DFT-HSE06 predicts that W2Al [I4/mmm] has a computed band gap of 0.00 eV.
CAM-B3LYP gives the strontium calcium sulfide SrCaS$_6$ [P$\bar{4}$, No. 81] a computed band gap of 5.63 eV.
WC predicts that ZnMgSSe [Pmm2, No. 25] (pressure: 0.5 GPa) has a computed band gap of 1.95 eV.
rVV10 gives HfTiSSe$_3$ [P3m1, No. 156] (pressure: 0.5 GPa) a computed band gap of 0.00 eV.
DFT-HSE06 predicts that the magnesium lead tin sulfide MgPb$_2$Sn$_2$S$_5$ [Imm2, No. 44] has a computed band gap of 0.39 eV.
HISS predicts that HfNb3CN3 [Amm2] has a computed band gap of 0.00 eV.
HISS gives Ba2CaB2S6 [C2/m] a computed band gap of 3.56 eV.
HSE12s+SOC predicts that the platinum titanium niobium sulfide PtTiNb$_2$S$_8$ [P3m1, No. 156] (biaxially strained by +2.4% in the (0001) plane, cell otherwise fixed) has a computed band gap of 0.00 eV.
HSE12+SOC gives ScGe$_2$SbSe$_4$S [Cm, No. 8] a computed band gap of 1.07 eV.
optPBE-vdW gives the zinc mercury telluride ZnHg$_3$Te$_4$ [R3m, No. 160] a computed band gap of 0.00 eV.
DFT-r2SCAN gives Zn$_3$Hg$_2$Se$_4$Te [R3m, No. 160] ((0001)-plane biaxial strain: -1%) (remark: doubtful: the gap is so narrow that the bands may be crossed or inverted) a computed band gap of 0.13 eV.
PBEsol+U gives FeCaOS [P2$_1$, No. 4] a computed band gap of 2.67 eV. Measurements on FeCaOS (polar hexagonal layered, CaZnOS type, P63mc) find a band gap of 1.43 eV (powder, diffuse reflectance UV-visible spectroscopy).
TASK gives Al$_3$Ga$_4$NP$_6$ [R3m, No. 160] a computed band gap of 1.71 eV.
DFT-PBEsol predicts that the potassium calcium tin sulfide K$_2$CaSn$_2$S$_4$ [C2/m, No. 12] has a computed band gap of 1.08 eV.
DFT-HSE06 predicts that the scandium tin nitride Sc$_2$SnN$_3$ [Immm, No. 71] has a computed band gap of 0.00 eV.
optB88-vdW predicts that the Li-Ag-Al compound LiAg$_2$Al [Fm$\bar{3}$m, No. 225] (using the YAg$_2$Al cell parameters) has a computed band gap of 0.00 eV.
DFT-PBEsol predicts that RbAuSe [Cmcm] (on the lattice of CsAuSe) has a computed band gap of 1.67 eV.
DFT (LDA) predicts that B$_4$PAsSb$_2$ [Amm2, No. 38] ((010)-plane biaxial strain: -1.5%) has a computed band gap of 0.56 eV.
revTPSS gives PNO [Cc, No. 9] ((001)-plane biaxial strain: +1%) a computed band gap of 5.34 eV.
LC-ωPBE predicts that 2H-tungsten disulfide (under uniaxial strain of +3% in the [11$\bar{2}$0] direction) has a computed band gap of 5.06 eV. In experiments on unstrained WS2 (P63/mmc), the band gap is 1.38 eV.
DFT-PBEsol gives Ga$_2$ZnSiAs$_4$ [I$\bar{4}$2m, No. 121] ((100)-plane biaxial strain: +2%) a computed band gap of 0.51 eV.
r2SCAN-L gives the indium aluminum nitride In$_2$AlN$_3$ [I$\bar{4}$m2, No. 119] a computed band gap of 0.62 eV.
DFT-HSE06 gives CsKNa2Se2 [P4mm] a computed band gap of 2.86 eV.
evGW0@r2SCAN predicts that c-Zr3N4 [I-43d] has a computed band gap of 1.09 eV. When Zr3N4 (I-43d) is measured, the band gap is 1.6 eV (cubic Th3P4 type, direct; spectroscopy combined with theory, soft X-ray spectroscopy).
DFT-HSE06 predicts that the lithium manganese tin selenide Li$_2$MnSnSe$_4$ [I$\bar{4}$, No. 82] ((001)-plane biaxial strain: +3%) has a computed band gap of 2.53 eV. As measured, unstrained Li2MnSnSe4 (orthorhombic) has a band gap of 2.03 eV.
BEEF-vdW gives InGeSb$_2$ [R$\bar{3}$m, No. 166] a computed band gap of 0.00 eV.
M08-HX predicts that the zirconium rhodium arsenide ZrRhAs [F$\bar{4}$3m, No. 216] has a computed band gap of 3.41 eV.
DFT (LDA) predicts that D0a Cu$_3$Ti has a computed band gap of 0.00 eV.
DFT-r2SCAN predicts that the Li-Ta-Pt-Hg compound LiTaPtHg [F$\bar{4}$3m, No. 216] has a computed band gap of 1.20 eV.
DFT-HSE06 gives Cs$_3$SO$_4$F [P$\bar{4}$3m, No. 215] a computed band gap of 6.12 eV.
r2SCAN0 predicts that GaAlSrB$_2$O$_7$ [R3, No. 146] ((0001)-plane biaxial strain: -1.5%) has a computed band gap of 7.24 eV.
evGW@r2SCAN predicts that MoF2Cl2 [P2/c] (at 4.5 GPa) has a computed band gap of 3.04 eV.